Measurements on AgAlS2 (I-42d) find a = 5.695, c = 10.26 Å. chalcopyrite AgAlS2 (space group I-42d) was studied in GGA-PBEsol, where its lattice parameter a equals 5.627 Å and its c-axis lattice parameter equals 10.451 Å.
Measurements on Ga3Fe (P42/mnm) find a = 6.262, c = 6.556 Å. Within r²SCAN, Ga3Fe (space group #136) is found to have a lattice parameter a of 6.185 Å and a c-axis lattice parameter of 6.495 Å.
Experiment gives CoF2 (P42/mnm) a = 4.7, c = 3.18 Å (rutile). CoF2 (space group #136) was studied in HSE, where its lattice parameter a equals 4.714 Å and its c-axis lattice parameter equals 3.187 Å.
Experimentally, Pt3Tm (Pm-3m) has a = 4.042 Å (ordered Cu3Au type). Within r2SCAN+D4, L12 Pt3Tm is found to have a lattice parameter a of 4.044 Å.
In the lab, Al2Sc (Fd-3m) shows a = 7.579 Å (MgCu2 type). Within r2SCAN+rVV10, C15 Al2Sc (space group #227) is found to have a lattice parameter a of 7.544 Å.
When BeSe (F-43m) is measured, a = 5.148 Å. Within revTPSS, zinc-blende BeSe (space group F-43m) is found to have a lattice parameter a of 5.167 Å.
In the lab, Ti2Yb2O7 (Fd-3m) shows a = 10.003 Å (cubic pyrochlore, 15 K, neutron powder diffraction). Ti2Yb2O7 (space group #227) was studied in optB88-vdW, where its lattice parameter a equals 10.084 Å.
Experimentally, FePt (P4/mmm) has a = 2.719, c = 3.722 Å (ordered FePt, small tetragonal cell). L10 FePt (space group P4/mmm) was studied in vdW-DF2, where its lattice parameter a equals 2.816 Å and its c-axis lattice parameter equals 3.860 Å.